Crystal & Space group & lab value & Method & Incompressibility [GPa] \\
\hline
orthorhombic Mn$_3$Fe$_{13}$ intermetallic & Amm2, No. 38 & - & r²SCAN & 133 \\
triclinic magnesium molybdate & P$\bar{1}$, No. 2 & - & r²SCAN & 130 \\
Y3IrO & Cmcm & - & r²SCAN & 103 \\
hexagonal Ho$_2$In intermetallic & P6$_3$/mmc, No. 194 & - & r²SCAN & 60 \\
tetragonal CaMnRuGe$_2$ (calcium manganese ruthenium germanide) & I$\bar{4}$m2, No. 119 & - & r²SCAN & 96 \\
tetragonal lithium monosilicide & I4$_1$/a, No. 88 & - & r²SCAN & 56 \\
tetragonal MnZn$_2$ intermetallic & I4$_1$/amd, No. 141 & - & r²SCAN & 88 \\
monoclinic sodium zinc orthosilicate & Pc, No. 7 & - & r²SCAN & 85 \\
tetragonal Ba$_3$GeO$_5$ & I4/mcm, No. 140 & - & r²SCAN & 78 \\
trigonal titanium(IV) sulfide & P$\bar{3}$m1, No. 164 & bulk modulus 45.9 GPa & r²SCAN & 31 \\
LaIrAs & I41md & - & GGA-PBEsol & 128 \\
cubic Hf$_7$WO$_{16}$ (hafnium tungsten oxide) & Fm$\bar{3}$m, No. 225 & - & r²SCAN & 275 \\
monoclinic ordered HgGeSb$_{1.5}$P$_{0.5}$ & C2, No. 5 & - & r2SCAN+rVV10 & 55 \\
orthorhombic tin monoselenide & Pnma, No. 62 & bulk modulus 31.1 GPa (alpha-SnSe, GeS type, orthorhombic Pnma, synchrotron powder XRD in DAC) & r2SCAN+rVV10 & 31 \\
hexagonal BaPt$_3$Ga$_2$ intermetallic & P6/mmm, No. 191 & - & r²SCAN & 130 \\
cubic V$_3$Zn intermetallic & Pm$\bar{3}$n, No. 223 & - & r²SCAN & 133 \\
BaMg11Al & C2/m & - & r²SCAN & 37 \\
orthorhombic Ba$_4$BiS$_2$ (barium bismuth sulfide) & Cmcm, No. 63 & - & r2SCAN+rVV10 & 33 \\
monoclinic ordered Sr$_{0.25}$Ca$_{0.75}$NiS$_2$O$_8$ & C2, No. 5 & - & GGA-PBEsol & 62 \\
monoclinic Hg$_2$ZnSe$_3$ (mercury zinc selenide) & Cc, No. 9 & - & r2SCAN+rVV10 & 58 \\
hexagonal SrMg$_6$In$_4$ intermetallic & P$\bar{6}$m2, No. 187 & - & GGA-PBEsol & 40 \\
triclinic SrBiVO$_5$ (strontium bismuth vanadium oxide) & P$\bar{1}$, No. 2 & - & r2SCAN+rVV10 & 43 \\
tetragonal Hf$_2$Ge (hafnium germanide) & I4/mcm, No. 140 & - & r²SCAN & 141 \\
rhombohedral FeCr$_8$Mo$_7$F$_{48}$ (iron chromium molybdenum fluoride) & R$\bar{3}$, No. 148 & - & r²SCAN & 31 \\
orthorhombic V$_3$W intermetallic & Cmmm, No. 65 & - & r²SCAN & 223 \\
tetragonal ordered Mg$_{0.25}$Cd$_{0.5}$Zn$_{0.25}$Se & I$\bar{4}$, No. 82 & - & r2SCAN+rVV10 & 56 \\
spinel magnesium ferrite & - & bulk modulus 170.5 GPa (spinel, 300 K, powder XRD equation of state) & r2SCAN+U & 174 \\
rhombohedral Sb$_2$TeI & R$\bar{3}$m, No. 166 & - & r2SCAN+rVV10 & 23 \\
monoclinic Co$_5$Ir$_2$ intermetallic & C2/m, No. 12 & - & r²SCAN & 226 \\
BaAu2O4 & I41/a & - & r²SCAN & 104 \\
hexagonal La$_6$FeSn$_2$ intermetallic & P$\bar{6}$2m, No. 189 & - & r²SCAN & 45 \\
SrAl2O4 & Cmcm & - & r²SCAN & 181 \\